We ran HSE06@PBE on a (010) slab of CdCaS₂O₈ [Amm2] (10.4-Å-thick slab) and found that its computed smallest direct gap is 5.661 eV.

When a (112̄0) slab of YLaO₃ [P3̄m1] (3.8-Å-thick slab) is calculated with HSE06@PBE, the computed smallest direct gap is 4.365 eV.

We ran HSEsol on a sheet of Janus SnSSe [P3m1] (2 layers) and found that its computed smallest direct gap is 1.877 eV.

We ran HSE06@PBE on a (001) slab of tetragonal BaO₂ (6.9-Å-thick slab) and found that its computed smallest direct gap is 4.187 eV.

When MgO2 (Pa-3) is measured, the optical gap is 4.41 eV (nanostructure, UV-Vis absorption). When the (11-20) surface of MgO2 [R-3m] (6.3 Å film) is calculated with HSE06@PBE, the computed smallest direct gap is 4.448 eV.

When the (100) surface of Hg2ZnSeTe2 [Imm2] (6.6 Å film) is calculated with HSEsol, the computed smallest direct gap is 1.474 eV.

Experiment gives bulk ZnS (2H, P63mc) a band gap of 3.91 eV (2 K, gap at Gamma). When a (112̄0) slab of wurtzite ZnS [P6₃mc] (7.7-Å-thick slab) is calculated with HSE06@PBE, the computed smallest direct gap is 3.756 eV.

We ran HSE06@PBE on a (010) slab of ordered Ge₀.₂₅Si₀.₇₅ [Pmc2₁] (H-passivated thin film, t = 20.1 Å) and found that its computed smallest direct gap is 1.193 eV.

Experiment gives bulk In2S3 (β, I41/amd) a smallest direct gap of 2.03 eV (300 K, optical). When a (101̄1) slab of epsilon-In₂S₃ (5.5-Å-thick slab) is calculated with HSE06@PBE, the computed smallest direct gap is 2.384 eV.

When the (11-20) surface of Al3P2As [P3m1] (3.9 Å film) is calculated with PBE+D3, the computed smallest direct gap is 2.262 eV.

Measurements on CdS (P63mc) find a band gap of 2.5 eV (298 K). When greenockite (CdS) is calculated with PBE+D3(BJ), the computed smallest direct gap is 1.113 eV.

When the (001) surface of RuSe2 [Pa-3] (11.9 Å film) is calculated with DFT (PBEsol), the computed smallest direct gap is 0.460 eV.

We ran HSE06+D3(BJ) on a (010) slab of AlTlPAs [Pm] (6.2-Å-thick slab) and found that its computed smallest direct gap is 1.488 eV.

Experiment gives bulk WS2 (3R, R3m) a smallest direct gap of 2.06 eV (77 K, A exciton transition energy, exciton binding not added). When a two-dimensional (2D) nanosheet of 3R-WS₂ (1 ML) is calculated with HSE06@PBE, the computed smallest direct gap is 2.446 eV.

When ordered Hf₀.₅Ti₀.₅O₂ [C2/m] is calculated with DFT (PBEsol), the computed smallest direct gap is 3.050 eV.

When a (010) slab of Al₂In₃PAs₄ [Cm] (8.4-Å-thick slab) is calculated with HSE03, the computed smallest direct gap is 1.784 eV.